Formula, Space group, System, Functional, Remark, Result, experimental value
zinc-blende CdS, F-43m, "+3% uniaxial strain along [001], other dimensions held", WC, -, calculated minimum direct band gap 0.880 eV, "unstrained CdS (sphalerite, F-43m): band gap 2.4 eV"
NaTiNBr, "R3m, #160", "(0001) biaxial strain, ε = +3%", DFT (PBEsol), -, lattice parameter a 3.409 Å; lattice constant c 19.75 Å; ρ_calc 4.130 g/cm3; avg. NN distance r_NN 2.397 Å; shortest bond length from N to its first coordination sphere 2.066 Å; maximum distance from N to its first-shell neighbors 2.066 Å, -
NiZnGa₄, "C2/m, #12", "(001) biaxial strain, ε = -0.75%", DFT (LDA), -, density of states within about 0.2 eV of the Fermi energy 0.319 states/eV per atom, -
TiNbGe₂Si₂, "C2, #5", "+1.6% equibiaxial strain in (100), other strain components zero", DFT (PBE), -, "density of states within about 0.2 eV of the Fermi energy 0.319 states/eV per atom; strain-induced change in total energy 8.124 meV/atom; average in-plane normal stress (+ tensile, − compressive) 5.242 GPa", -
Bi₂RuTiO₆, "R3, #146", -, DFT (PBEsol), -, calculated minimum direct band gap 0.665 eV, -
RuNiGeSi, "P2₁, #4", "ε_[010] = -1%, uniaxial", DFT (PBE), -, V/N 13.1 Å³/atom, -
Sn₂Sb₂Se₅, "Cm, #8", "ε_[100] = -3%, uniaxial", DFT (PBE), -, strain-induced change in total energy 4.206 meV/atom; axial stress under uniaxial loading (tensile positive) -1.532 GPa, -
γ-TeO₂, "P2₁2₁2₁, #19", "(100) biaxial strain, ε = -1%", SevenNet-l3i5 (machine-learned potential), -, V/N 16.4 Å³/atom, unstrained TeO2 (P212121): volume 15.23 Å³/atom (diffraction)
Ga2AlAs3, Imm2, "+1.6% biaxial strain in the (001) plane, other dimensions held", CHGNet 0.3.0 (machine-learned potential), without LO-TO splitting, highest Γ-point phonon frequency 202 cm-1, -
cubic BaTiO₃, -, "(111) biaxial strain, ε = -3%", DFT (LDA), -, calculated minimum direct band gap 1.687 eV, "unstrained BaTiO3 (Pm-3m): band gap 3.41 eV (thermal gap from high-temperature equilibrium conductivity (above 600 C), conductivity minimum vs PO2)"
CoNiB, "Ima2, #46", "(001) biaxial strain, ε = -0.5%", MACE-MPA-0 (machine-learned potential), -, "strain-induced change in total energy 0.534 meV/atom; average in-plane normal stress (+ tensile, − compressive) -1.970 GPa", -
epsilon-HfH2, I4/mmm, -, DFT (r2SCAN), -, density of states within about 0.2 eV of the Fermi energy 0.171 states/eV per atom; average v_F 5.031 10⁵ m/s, -
Cs₂SnPbCl₆, "P4/mmm, #123", -, MACE-MPA-0 (machine-learned potential), -, Hill shear modulus 10.62 GPa; Young's modulus (Voigt–Reuss–Hill average) 27.53 GPa; elastic constant C11 48.67 GPa; elastic constant C12 9.16 GPa; elastic constant C13 9.69 GPa; elastic constant C33 47.68 GPa, -
zinc-blende BeSe, "F4̄3m, #216", "ε_[111] = -2.4%, uniaxial", GFN1-xTB (tight binding), -, strain-induced change in total energy 6.242 meV/atom; axial stress under uniaxial loading (tensile positive) -4.954 GPa, -
Zr₂CoNiSi₄, "Pm, #6", "+1.5% equibiaxial strain in (001), other strain components zero", DFT (PBEsol), -, "density of states within about 0.2 eV of the Fermi energy 0.357 states/eV per atom; strain-induced change in total energy 6.301 meV/atom; average in-plane normal stress (+ tensile, − compressive) 4.530 GPa", -
vacancy-ordered double perovskite Cs₂SnCl₆, "Fm3̄m, #225", -, DFT (PBEsol), -, calculated electronic band gap 2.62 eV, band gap 3.9 eV (vacancy-ordered double perovskite)
kesterite Ag₂ZnSiSe₄, -, "ε_[100] = +1%, uniaxial", DFT (PBE), -, electron effective mass 0.10 m_e, -
diamond-cubic Sn, -, "(111) biaxial strain, ε = +1%", DFT (LDA), -, "density of states within about 0.2 eV of the Fermi energy 0.073 states/eV per atom; strain-induced change in total energy 1.642 meV/atom; average in-plane normal stress (+ tensile, − compressive) 0.828 GPa", -
rutile-type CoF₂, -, "(001) biaxial strain, ε = -1.6%", r2SCAN+rVV10, -, net magnetization 1.00 μB/atom, -
rhombohedral LaFeO₃, -, ferromagnetically ordered, DFT (PBE), -, density of states within about 0.2 eV of the Fermi energy 0.550 states/eV per atom; spin polarisation near the Fermi level -52.13 %; largest local magnetic moment (spin contribution) 2.993 μ_B, LaFeO3 (Pnma): ordered moment 4.6 μB (for Fe)
CuAlC₂O₆, "R3̄, #148", "(0001) biaxial strain, ε = +1.5%", MACE-MPA-0 (machine-learned potential), -, "strain-induced change in total energy 3.443 meV/atom; average in-plane normal stress (+ tensile, − compressive) 3.722 GPa", -
Ni₃Si, "Fm3̄m, #225", -, DFT (PBE), -, V/N 10.9 Å³/atom, -
SnSi3O8, C2/m, -, DFT (PBEsol), -, formation energy per atom -2.43 eV per atom, -
CaCH₂O₃Cl, "C2/m, #12", "(001) biaxial strain, ε = -1%", DFT (LDA), doubtful, harmonic mean of the directional hole effective masses 2.507 m_e, -
Pb4GeSe3Te2, Cm, -, DFT (r2SCAN), -, electron effective mass 0.24 m_e, -
AuO2, Fmmm, +1.5% biaxial strain in the (001) plane, DFT (LDA), -, V/N 14.3 Å³/atom, -
ordered GaSe₀.₇₅S₀.₂₅, "P3m1, #156", -, DFT (LDA), -, calculated minimum direct band gap 0.897 eV, -
Hf₃SnS₈, -, "ultrathin sheet, in the SnPt₃S₈ lattice", DFT (PBEsol), -, avg. NN distance r_NN 2.530 Å; thickness between the outermost atoms 2.983 Å; average distance from the Hf site to its 6 nearest neighbors 2.529 Å, -
W₂MoO₉, "Cmmm, #65", "(001) biaxial strain, ε = +3%", DFT (PBEsol), -, V/N 15.9 Å³/atom, -
HT-clinoenstatite MgSiO₃, -, "(001) biaxial strain, ε = +3%", DFT (r2SCAN), -, calculated electronic band gap 5.35 eV, "unstrained MgSiO3 (enstatite, Pbca): band gap 8.8 eV (300 K, normal-incidence specular reflectance)"
CrTaS₄, "P6̄m2, #187", -, DFT (LDA), -, density of states within about 0.2 eV of the Fermi energy 0.426 states/eV per atom, -
ordered ScIn₀.₅Ga₀.₅O₃, "P3̄m1, #164", "ε_[0001] = +0.75%, uniaxial", DFT (PBE), -, strain-induced change in total energy 0.422 meV/atom; axial stress under uniaxial loading (tensile positive) 1.631 GPa, -